Calculated properties

PBE predicts that Gd2CSe [P63mc, No. 186] has a volume per atom of 20.9 Å³/atom. HSE06 gives CuB9N9I [P3, No. 143] a theoretical minimum direct band gap of 3.13 eV. r2SCAN+rVV10 predicts that VNBr2 [Pmmn] has a formation energy per atom of -0.99 eV per atom. r²SCAN gives EuTiN2 [R-3m] a bulk modulus K of 192 GPa. r²SCAN predicts that V5B3C [Cmcm, No. 63] has a net magnetization of 0.00 μB/atom. r2SCAN+rVV10 predicts that Zr2ScTlS6 [P63/mcm, No. 193] has a formation energy per atom of -1.71 eV per atom. PBE gives Cu5YS4 [C2/c, No. 15] (spin polarization neglected) a calculated density of 5.17 g cm⁻³ and a cohesion energy of 4.03 eV per atom. When Fe2O3 (R-3c) is measured, the volume is 10.06 Å³/atom (diffraction). r2SCAN+U gives Fe2O3 (iron sesquioxide) [Pnma, No. 62] a volume per atom of 17.2 Å³/atom.